Calculated properties

## MgZn<sub>3</sub>GeO<sub>6</sub> (R3m), on the lattice of MgZn3SnO6
GGA-PBE results
mean distance to the closest neighbouring atom: 2.025 Å
average nearest-neighbor distance at the 7-coordinate Ge site: 2.116 Å

## TaTi3Si3Ge (Pmm2), +2.4% biaxial strain in the (001) plane
MACE-MPA-0 (machine-learned potential) results
strain energy E<sub>s</sub>: 5.855 meV per atom
average of the two in-plane principal stresses (tension taken as positive): 2.449 GPa

## RbCdF<sub>3</sub> (rubidium cadmium fluoride) (Pm-3m), on the lattice of RbZnF3
vdW-DF results
remark: without LO-TO splitting
ω<sub>max</sub>(Γ): 593 cm^-1

## WMo3S8 (Imm2)
PET-OMat-S+D3(BJ) (machine-learned potential) results
bulk modulus K: 59 GPa

## Co<sub>2</sub>Pt<sub>3</sub>Ni (C2/m), -0.5% biaxial strain in the (001) plane
GGA-PBEsol results
net spin moment: 0.87 μB per atom

## SnSi4C5 (R3m)
GFN1-xTB (tight binding) results
remark: without LO-TO splitting
ω<sub>max</sub>(Γ): 862 cm^-1

## SnSiGeO6 (P1)
rigid-ion Morse (force field) results
average volume per atom: 16.2 Å3/atom

## KHF<sub>2</sub> (potassium bifluoride) (I4/mcm), +2.4% biaxial strain in the (110) plane, other dimensions held
GGA-PBE results
strain energy E<sub>s</sub>: 3.118 meV per atom
average of the two in-plane principal stresses (tension taken as positive): 1.396 GPa

## As<sub>4</sub>P<sub>3</sub>I<sub>3</sub>, two-dimensional (2D) nanosheet, +4% biaxial strain in its plane
r2SCAN meta-GGA results
remark: doubtful
ionization energy: 5.66 eV

## Zr<sub>3</sub>VC<sub>4</sub> (Pm-3m), on the lattice of Zr3TaC4
GGA-PBEsol results
maximum local spin moment: 0.000 Bohr magnetons
Poisson's ratio (Voigt–Reuss–Hill average): 0.201
longitudinal wave speed c<sub>L</sub> in a polycrystal: 8.216 km s⁻¹
transverse wave speed c<sub>T</sub> in a polycrystalline solid: 5.027 km s⁻¹
Debye temperature from elastic constants: 717.4 K

## ordered Ga<sub>0.125</sub>Al<sub>0.875</sub>N (Cm)
PBE0@PBE results
calculated direct gap E<sub>g</sub>,dir: 5.828 eV

## MgCu<sub>3</sub>O<sub>4</sub> (P-43m), at 12 GPa
vdW-DF-cx results
calculated E<sub>g</sub>: 0.00 eV

## paraelectric cesium dihydrogen phosphate, +2.25% shear strain between [001] and [010]
GGA-PBEsol results
mean distance to the closest neighbouring atom: 1.470 Å
shortest P–neighbor distance in the first coordination shell: 1.517 Å
longest P–X distance (X = first-shell neighbor): 1.575 Å

## CeAl<sub>4</sub> (I4/mmm)
GGA-PBEsol results
remark: without LO-TO splitting
ω<sub>max</sub>(Γ): 404 cm^-1

## ordered Ta<sub>1.5</sub>Nb<sub>0.5</sub>O<sub>5</sub> (Pm), -2.4% biaxial strain in the (010) plane
SevenNet-l3i5 (machine-learned potential) results
strain energy E<sub>s</sub>: 29.19 meV per atom
average of the two in-plane principal stresses (tension taken as positive): -13.69 GPa

## rutile iron(II) fluoride
r²SCAN0 results
calculated direct gap E<sub>g</sub>,dir: 4.864 eV
maximum local spin moment: 3.760 Bohr magnetons
experimental value: ordered moment 3.93 μB (rutile, single crystal, for Fe, high-energy nonresonant magnetic x-ray diffraction)

## AsNbSe4, sheet, on the lattice of AsNbS4
r2SCAN meta-GGA results
remark: doubtful
work function: 5.20 eV

## t-zirconia, +1% uniaxial strain along [110]
GGA-PBEsol results
mean ε<sub>trans</sub>: -0.195 %

## GeC2O6 (C222)
r2SCAN meta-GGA results
calculated direct gap E<sub>g</sub>,dir: 4.986 eV

## SrTaRu<sub>2</sub>Si<sub>2</sub> (P4mm)
DFT-LDA results
average DOS within approximately ±0.2 eV of the Fermi level: 0.687 states/eV per atom

## Ga<sub>2</sub>AlAs<sub>2</sub>Sb (I-4m2)
PET-MAD-S 1.6 (machine-learned potential) results
average volume per atom: 24.8 Å3/atom

## MoAs (molybdenum monoarsenide) (I4<sub>1</sub>md), on the lattice of TaAs
rev-vdW-DF2 results
average DOS within approximately ±0.2 eV of the Fermi level: 0.796 states/eV per atom
average v<sub>F</sub>: 3.169 10⁵ m/s

## fluorite-type platinum dialuminide (Fm-3m)
GGA-PBEsol results
average DOS within approximately ±0.2 eV of the Fermi level: 0.391 states/eV per atom
average v<sub>F</sub>: 9.964 10⁵ m/s
VRH shear modulus G: 41.05 GPa
Hill-averaged Young's modulus: 112.0 GPa
C<sub>11</sub>: 184.4 GPa
C<sub>12</sub>: 115.1 GPa

## K2BrI (P4/mmm)
GGA-PBEsol results
static ε<sub>r</sub>: 6.3

## MgCd2ZnSe4 (Amm2)
GGA-PBEsol results
cell length a: 4.195 Å
cell length b: 8.410 Å
cell parameter along the c axis: 11.86 Å
volumetric mass density: 5.004 g cm⁻³
mean distance to the closest neighbouring atom: 2.522 Å
shortest Cd–neighbor distance in the first coordination shell: 2.613 Å

## MgCd<sub>2</sub>ZnO<sub>4</sub> (P3m1), -1.5% biaxial strain in the (11-20) plane
r²SCAN+D4 results
directional harmonic mean hole mass ⟨1/m<sub>h</sub>*⟩⁻¹: 0.540 mₑ

## Rb<sub>4</sub>VS<sub>4</sub> (P-43m)
r2SCAN meta-GGA results
net spin moment: 0.11 μB per atom

## BeCo (Pm-3m)
r2SCAN meta-GGA results
calculated E<sub>g</sub>: 0.00 eV

## Sr<sub>2</sub>NiOsO<sub>6</sub> (P4/mmm)
PET-OMat-S (machine-learned potential) results
lowest optical phonon frequency at Γ (imaginary shown as negative): -117.9 cm^-1

## Ag<sub>2</sub>Tl<sub>2</sub>AsCl (Pmn2<sub>1</sub>), +2% uniaxial strain along [001]
GGA-PBE results
cell length a: 4.466 Å
cell length b: 9.213 Å
cell parameter along the c axis: 8.457 Å
volumetric mass density: 7.014 g cm⁻³
mean distance to the closest neighbouring atom: 2.698 Å
shortest Ag–neighbor distance in the first coordination shell: 2.437 Å

## Ti<sub>3</sub>CN<sub>2</sub> (Cmmm)
GGA-PBEsol results
calculated E<sub>g</sub>: 0.00 eV

## V2NbMoO8 (Cmmm), -0.8% uniaxial strain along [001]
GGA-PBEsol results
net spin moment: 0.29 μB per atom